With r2SCAN+rVV10, we obtain for ScRhPdCd [F-43m] a volume of 16 Å³/atom.

Calculations on Ba2NCl [R-3m] with DFT-PBEsol yield a volume of 27 Å³/atom.

With r2SCAN+rVV10, we obtain for Hf6N2O [P-31m] a volume of 15 Å³/atom.

With CHGNet 0.3.0 (machine-learned potential), we obtain for TiGaSi [Cmcm] (-0.8% uniaxial strain along [010]) a volume of 15 Å³/atom.

With hybrid DFT (HSE06), we obtain for GeS2 [I-42d] (+1.2% biaxial strain in the (110) plane) a volume of 25 Å³/atom. Experimentally, unstrained GeS2 (I-42d) has a volume of 22.88 Å³/atom (diffraction).

Calculations on Pt4NiPd3Si4 [I-42m] with PET-OMat-S (machine-learned potential) yield a volume of 14 Å³/atom.

Calculations on CsCl-type SrTe [Pm-3m] with DFT (r2SCAN) yield a volume of 34 Å³/atom.

Calculations on Fe2AlV [Cmmm] with DFT (r2SCAN) yield a volume of 11 Å³/atom.

With DFT-PBEsol, we obtain for VMnZn [I4mm] a volume of 12 Å³/atom.

With SevenNet-l3i5 (machine-learned potential), we obtain for LiI2 [P-1] a volume of 38 Å³/atom.

With PBEsol+D3(BJ), we obtain for SbSBr [C2/m] (at 4 GPa) a volume of 22 Å³/atom. In experiments on SbSBr (Pnma) at ambient pressure, the volume is 26.75 Å³/atom (diffraction).

Calculations on MoGeSi [Fdd2] with PET-OMAD-S (machine-learned potential) yield a volume of 14 Å³/atom.

Calculations on Ti4AgAl5 [P4/mmm] with DFT-PBEsol yield a volume of 16 Å³/atom.

Calculations on tetragonal SiS2 (-1.6% biaxial strain in the (001) plane) with DFT-PBEsol yield a volume of 21 Å³/atom. Experimentally, unstrained SiS2 (I-42d) has a volume of 21.34 Å³/atom (diffraction).

Calculations on PbGaAlTe4 [P4/nbm] with hybrid DFT (HSE06) yield a volume of 32 Å³/atom.

With LAK, we obtain for RuPt [P-6m2] a volume of 15 Å³/atom.